DFT results

| Crystal | Symmetry | System | Method | Remark | Result | experiment |
|---|---|---|---|---|---|---|
| AsCa₂PS₆ | R3, #146 | -0.5% (0001) biaxial strain | r2SCAN+D3(BJ) | - | volume 24.0 A^3/atom | - |
| HfPd₂ | Fmmm, #69 | - | WC | - | volume 16.5 A^3/atom | - |
| CNVW | P3m1, #156 | - | r²SCAN | - | in-plane ρ_0 × λ (⊥ c) 39.61 10⁻¹⁶ Ω m²; ρ_0 × λ (∥ c) 42.97 10⁻¹⁶ Ω m² | - |
| Hg₅Se₇Zn₂ | I4̄m2, #119 | - | SG4 | - | heat of formation -0.30 eV atom⁻¹ | - |
| Li2CuAs | F-43m | - | r²SCAN | - | lattice parameter a 5.931 Å; ρ 4.849 g cm⁻³; average distance from each atom to its closest neighbor 2.568 Å | - |
| Cu₃Rh₆Si₂Sn | Immm, #71 | - | PBEsol | - | v_L (polycrystal) 5.712 km s⁻¹; polycrystalline transverse sound velocity 2.776 km s⁻¹; θ_D^el 394.7 K | - |
| AlIn₂Pd₉ | Immm, #71 | +2.4% equibiaxial strain in (001), other strain components zero | HSEsol | - | N(E) within ~0.4 eV of E_F 0.291 states/eV per atom; strain energy E_s 19.31 meV atom⁻¹; mean in-plane stress σ_∥ (positive = tensile) 7.920 GPa | - |
| SnZr₃ | Pmmn, #59 | - | HSE06 | doubtful: it includes the strain energy of another functional's geometry | heat of formation -0.39 eV atom⁻¹ | - |
| AuCoSn₄ | P4/mmm, #123 | - | PBEsol | - | elastic stiffness c33 127.4 GPa; elastic stiffness c44 18.84 GPa; direction-averaged ω_p 5.013 eV; basal-plane Drude plasma energy ħω_p 4.952 eV; Drude plasma energy ħω_p along the c axis 5.132 eV; ⟨ρλ⟩ (orientational average) 14.45 10⁻¹⁶ Ω m² | - |
| bismuth oxytelluride | I4/mmm, #139 | -0.8% (001) biaxial strain | r²SCAN | - | lattice parameter a 3.957 Å; c lattice constant 12.88 Å; ρ 9.512 g cm⁻³; average distance from each atom to its closest neighbor 2.553 Å; distance from oxygen to the closest atom in its first coordination shell 2.334 Å; largest O–ligand distance in the first coordination shell 2.334 Å | unstrained Bi2O2Te (tetragonal layered, I4/mmm): a = 3.98, c = 12.7 Å |
| Ca₂OSc₆ | Fm3̄m, #225 | - | MACE-MPA-0 (machine-learned potential) | - | wavenumber of the lowest-lying optical phonon at the Brillouin zone centre (negative if imaginary) 97.05 cm-1 | - |
| CuGaHg₂S₄ | I4̄, #82 | - | HSE06 | - | calculated smallest direct gap 1.045 eV; hole effective mass (harmonic mean over directions) 0.304 mₑ | - |
| CrNb₃V₂ | Cmmm, #65 | +2.4% (001) biaxial strain | r²SCAN | without LO-TO splitting | highest optical phonon frequency at Γ 261 cm-1 | - |
| BaMgO₃Pt | C2/m, #12 | - | r2SCAN+rVV10 | doubtful | electron band mass 0.47 mₑ | - |
| TiZn₃ | P6₃/mmc, #194 | - | HSE06 | - | N(E) within ~0.2 eV of E_F 0.341 states/eV per atom | - |
| MgNi₂Zr | Fm3̄m, #225 | shear strain of +1.5% between the [001] and [110] directions | r²SCAN | - | wavenumber of the lowest-lying optical phonon at the Brillouin zone centre (negative if imaginary) 113.6 cm-1 | - |
| Al₃AsGa₂P₄ | Imm2, #44 | external pressure of 2 GPa | PET-OMAD-S (machine-learned potential) | - | volume 20.3 A^3/atom | - |
| InZn₂Zr | P4/mmm, #123 | - | HSE06 | - | elastic stiffness c33 152.6 GPa; elastic stiffness c44 70.55 GPa; polycrystalline Poisson's ratio ν (Hill average) 0.228; v_L (polycrystal) 4.893 km s⁻¹; polycrystalline transverse sound velocity 2.903 km s⁻¹; θ_D^el 362.8 K | - |
| CSi₆Sn₃ | Imm2, #44 | external pressure of 4 GPa | r²SCAN | - | lattice parameter a 3.845 Å; b lattice parameter 3.874 Å; c lattice constant 27.97 Å; ρ 4.277 g cm⁻³; average distance from each atom to its closest neighbor 2.309 Å; distance from tin to the closest atom in its first coordination shell 2.268 Å | - |
| AsLiN₂ | I4̄2d, #122 | - | r²SCAN | - | heat of formation -0.25 eV atom⁻¹ | - |
| F₆Li₂MoNa | R3̄, #148 | [0001] axis strained uniaxially by -1.5% | r²SCAN | - | largest on-site spin moment 1.988 μ_B; strain energy E_s 0.652 meV atom⁻¹; axial stress under uniaxial loading (tensile positive) -1.133 GPa | - |
| Hf₂Pt₂Se₇Te | P3m1, #156 | external pressure of 8 GPa | r2SCAN+rVV10 | - | volume 20.9 A^3/atom | - |
| SiTe2 | Ibam | - | HSE06+D3(BJ) | - | calculated smallest direct gap 0.963 eV | - |
| Ga₂LaMn₂ | I4/mmm, #139 | - | WC | not the ground state; doubtful: it includes the strain energy of another functional's geometry | heat of formation -0.11 eV atom⁻¹ | - |